DFT results

According to DFT (LDA), a (10-11) slab of CaSnO3 (R-3, rhombohedral) (film 4.5 angstroms in thickness) has a VBM depth below vacuum of 4.90 eV. As measured, CaSnO3 (Pnma) has an ionisation energy of 8.305 eV (film, 12 nm, in situ UPS).
According to DFT (r2SCAN), a (11-20) slab of Ba2NiGe (R3m, rhombohedral) (film 4.3 angstroms in thickness) has an average nearest-neighbour interatomic distance of 2.651 Å, a distance between the top and bottom atomic planes of the slab of 2.511 Å and a shortest interatomic distance of 2.305 Å.